DFT-r2SCAN run on AlMoO3 (space group No. 148) finished: mean atomic volume = 9.7 Å³/atom
DFT-r2SCAN run on CaAlSiF (space group No. 129) finished: mean atomic volume = 17.7 Å³/atom
DFT-r2SCAN run on LaV2Si2C (space group No. 123) finished: magnetic moment = 0.28 μB/atom
DFT-HSE06 run on NaRuF4 (space group No. 43) finished: calculated band-gap energy = 2.55 eV
r²SCAN+U run on AcFeO3 (space group No. 221) finished: shear elastic modulus = 103 GPa, E = 261 GPa
DFT-r2SCAN run on LuB3O6 (space group P21) finished: mean atomic volume = 8.3 Å³/atom
r²SCAN+rVV10 run on Pb3UO6 (space group No. 14) finished: mean atomic volume = 16.4 Å³/atom; vs measured: Pb3UO6 (Pnma): volume = 17.39 Å³/atom (diffraction)
DFT-PBE run on EuCN2 (space group R-3m) finished: ΔE_f = -0.80 eV atom⁻¹
DFT-r2SCAN run on Na2Co3S6 (space group No. 162) finished: relative contribution of sulfur p orbitals to the density of states at the Fermi energy = 61 %
DFT-HSE06 run on Be2SiO4 (space group No. 148) finished: ΔE_f = -2.90 eV atom⁻¹; vs measured: formation enthalpy = -2117 kJ/mol (298 K, NIST-JANAF thermochemical tables)
DFT-r2SCAN run on Rb2Cu3AlF12 (space group No. 5) finished: theoretical density = 4.03 g/cc, energy relative to the most stable decomposition products = 8 meV atom⁻¹, atomization energy per atom = 4.10 eV atom⁻¹
vdW-DF-cx run on 2H-LiNbSe2 finished: magnetic moment = 0.00 μB/atom
r²SCAN+rVV10 run on CrAsTe3 (space group No. 26) finished: ΔE_f = -0.24 eV atom⁻¹
G0W0 from r²SCAN run on ZrNCl (space group No. 198) finished: calculated smallest vertical QP gap minus fundamental QP gap (G₀W₀ without e–h interaction) = 0.45 eV
DFT-r2SCAN run on LiMg2B (space group No. 164) finished: mean atomic volume = 17.0 Å³/atom
DFT-HSE06 run on YBiTe3 (space group No. 160) finished: calculated minimum direct energy gap = 1.41 eV
DFT-PBE run on CrTiV3N5 (space group No. 38) finished: ΔE_f = -1.09 eV atom⁻¹
DFT-HSE06 run on RbZnScTe3 (space group No. 63) finished: calculated minimum direct energy gap = 1.72 eV
r²SCAN+U fit to orders, Monte Carlo run on CoFeF6 (space group No. 12) finished: Néel temperature T_N from a fit to the energies of magnetic orderings = 448 K
r²SCAN+rVV10 run on PbLuO2F (space group No. 14) finished: theoretical density = 9.07 g/cc, energy relative to the most stable decomposition products = 23 meV atom⁻¹, atomization energy per atom = 5.86 eV atom⁻¹
r²SCAN+U run on CdCoO3 (space group No. 2) finished: magnetic moment = 0.00 μB/atom
DFT-HSE06 run on half-Heusler LiBeAs finished: mean atomic volume = 13.3 Å³/atom; vs measured: LiBeAs (P4/nmm): volume = 14.57 Å³/atom (diffraction)
DFT-r2SCAN run on MgMn6In2Ga2Sn2 (space group P6/mmm) finished: theoretical density = 6.89 g/cc, energy relative to the most stable decomposition products = 26 meV atom⁻¹, atomization energy per atom = 3.04 eV atom⁻¹, density of states at the Fermi energy = 0.44 per eV per atom
r²SCAN+U run on Li2FeTeO6 (space group No. 1) finished: mean atomic volume = 10.6 Å³/atom
DFT-HSE06 run on LiMg6GaO8 (space group No. 225) finished: mean atomic volume = 9.2 Å³/atom
DFT-r2SCAN run on SrSb (space group No. 187) finished: ΔE_f = -1.16 eV atom⁻¹
DFT-r2SCAN run on SmZnGa3 (space group No. 119) finished: ΔE_f = -0.52 eV atom⁻¹
DFT-r2SCAN run on CsNi(CN)2Cl (space group No. 139) finished: magnetic moment = 0.00 μB/atom
r²SCAN+rVV10 run on Ag2ThF6 (space group No. 189) finished: mean atomic volume = 14.0 Å³/atom
DFT-r2SCAN run on LiDyS2 (space group No. 186) finished: theoretical density = 4.72 g/cc, energy relative to the most stable decomposition products = 26 meV atom⁻¹
PBEsol+DMFT at 300 K with a fixed double counting, paramagnetic run on CsTi2OTe2 (space group No. 123), double counting: fixed, kelvin: 300 finished: PM-state E_gap (DMFT) = 0.0 eV, m*/m_band (DMFT) = 1.7, DMFT electronic specific heat coefficient per formula unit = 12.0 mJ/(mol K²), DMFT long-time local moment along one axis in the paramagnetic state, maximum over sites = 0.3 μB, maximum root-mean-square z component of the instantaneous local moment in DMFT = 1.58 μB
DFT-r2SCAN run on NaBiSnS4 (space group No. 62) finished: calculated minimum direct energy gap = 1.23 eV